Simulation summary

Crystal & Space group & System & Theory & Remark & Result & experiment \\
\hline
(110) Ti2NbRu3 surface & P4/mmm & 8.7 Å slab & r2SCAN & - & surface energy σ 2.51 J/m2 & - \\
ZrOTe & P4/nmm & I substituting for Te, 1 in 8 & LDA & doubtful: it includes the strain energy of another functional's geometry & energy of substitution -0.35 eV & - \\
(100) BaPd2Ag4 surface & I4/mmm & 7.0 Å slab & LDA & - & electronic DOS in a window of about ±0.2 eV centered on the Fermi energy 0.230 states/eV per atom & - \\
ordered Hf0.75Zr0.25S1.75Se0.25 & Pm & - & HSE06+D3(BJ) & - & calculated largest E_g near the Fermi energy 1.571 eV; calculated energy gap between occupied and unoccupied states 1.571 eV & - \\
Mg3Sn5O8 & Pm & neutral Sn vacancy (site 3 of 5), 32-atom cell & r2SCAN+D3(BJ) & - & average displacement of first-nearest-neighbor atoms away from the defect site 0.504 Å; maximum host-atom displacement 1.348 Å & - \\
Y2Co2Ga & Cmmm & (100) surface, 5.6 Å film & PBEsol & - & work function φ 3.64 eV & - \\
MgAg3 & C2/m & neutral Mg-on-Ag antisite (site 3 of 3), 32-atom cell & vdW-DF-C09 & - & electronic DOS in a window of about ±0.4 eV centered on the Fermi energy 0.270 states/eV per atom & - \\
GdCu & - & (110) thin film, thickness ≈ 12 Å, In substituted for the outermost Cu & r2SCAN & - & work function φ 3.09 eV & - \\
(010) M'-ytterbium orthotantalate surface & - & 10.7 Å slab & HSE06 & 4f levels left out & conduction band minimum below the vacuum level 3.09 eV & - \\
α-PbO2 & Pbcn & Fe substituting for Pb, 25% Fe & r2SCAN+rVV10 & - & net spin magnetisation per cell 2.029 Bohr magnetons; largest atomic spin magnetic moment 1.761 Bohr magnetons & - \\
Zr4C2SO & C2/m & - & r2SCAN & - & lattice constant a 5.834 Å; b 3.364 Å; unit-cell edge length c 11.68 Å; density 6.425 g/cm3; mean nearest-neighbor separation 2.360 Å; mean Zr–neighbor distance (3 nearest neighbors) 2.297 Å & - \\
rubidium metaarsenite & Pbcm & neutral As vacancy, supercell of 32 atoms & TASK & - & net spin magnetisation per cell 0.999 Bohr magnetons; largest atomic spin magnetic moment 0.475 Bohr magnetons & - \\
Cr3N2 & R-3c & - & LDA & - & electronic DOS in a window of about ±0.4 eV centered on the Fermi energy 1.005 states/eV per atom & - \\
VSn2S6 & R-3 & 2D sheet, 2-layer & rVV10 & - & calculated bandgap 0.00 eV & - \\
(110) barium fluosilicate surface & Fm-3m & 9.0 Å slab & HSE12+SOC & - & conduction band minimum below the vacuum level 1.97 eV & - \\
LaYLu2O6 & Pmn21 & - & MACE-MPA-0 (machine-learned potential) & - & ΔE_f -3.73 eV atom⁻¹ & - \\
Lu5Tl3 & P63/mcm & neutral Tl vacancy, Tl-rich environment, 32 atoms per supercell & PBEsol & - & formation enthalpy 2.17 eV & - \\
BaMgSi & Pnma & - & r2SCAN & - & bulk modulus B_0 36 GPa & - \\
YInBi2 & - & (110) thin film, thickness ≈ 9 Å, Lu substituted for the outermost Y & r2SCAN & doubtful & electronic DOS in a window of about ±0.2 eV centered on the Fermi energy 0.433 states/eV per atom & - \\
Na5PuO6 & C2/m & substitutional P impurity at the O site (site 1 of 2), 1 out of 18 & PBEsol & - & calculated largest E_g near the Fermi energy 0.539 eV; calculated energy gap between occupied and unoccupied states 0.408 eV & - \\
ordered Mg0.5Cd0.25Zn0.25Se & Cm & - & HISS & - & calculated minimum direct band gap 3.009 eV; direction-averaged hole mass m_h (harmonic mean) 0.462 m_0 & - \\
Ca4Y3ScTe8 & R-3m & - & PBEsol & - & electronic DOS in a window of about ±0.4 eV centered on the Fermi energy 0.466 states/eV per atom & - \\
Au4In5Sn3 & I-42m & substitutional Hg impurity at the In site (site 3 of 3), dopant: Hg, 20% & PBEsol & - & electronic DOS in a window of about ±0.4 eV centered on the Fermi energy 0.323 states/eV per atom & - \\
FrAgSnCl2F4 & C2 & - & r2SCAN+SOC & - & electron band mass 0.61 m_0 & - \\
(101) Y5PdIn4 surface & P4/mmm & 6.9 Å slab & PBEsol & - & electronic DOS in a window of about ±0.2 eV centered on the Fermi energy 0.914 states/eV per atom & - \\
ScCuSeS & Cm & - & vdW-DF2 & - & ΔE_f -1.28 eV atom⁻¹ & - \\
Ba3Ru4Ga4 & I-43m & - & SG4 & - & ν_VRH 0.328 & - \\
HfPt4In & P21/m & neutral Ar in an interstitial position, 24-atom cell, μ_i = μ_i(pure element) & r2SCAN+SOC & doubtful: it includes the strain energy of another functional's geometry & formation enthalpy 5.91 eV & - \\
Ti2TaMo3 & P4mm & - & r2SCAN+SOC & doubtful: it includes the strain energy of another functional's geometry & ΔE_f -0.10 eV atom⁻¹ & - \\
(010) Au4CuGa surface & Cmmm & 10.9 Å slab & PBEsol & - & work function φ 5.03 eV & - \\
ordered In0.25Al0.75As0.75Sb0.25 & P3m1 & neutral Sb antisite on the As site (next to 4 Al), supercell of 32 atoms & HSE06 & - & calculated largest E_g near the Fermi energy 1.161 eV; calculated energy gap between occupied and unoccupied states 1.161 eV & - \\
Ba2LaRuO6 & R-3 & - & MS0 & not the ground state & largest atomic spin magnetic moment 2.083 Bohr magnetons & Ba2LaRuO6 (P-1): ordered moment = 1.96 μB (powder, for Ru, neutron diffraction) \\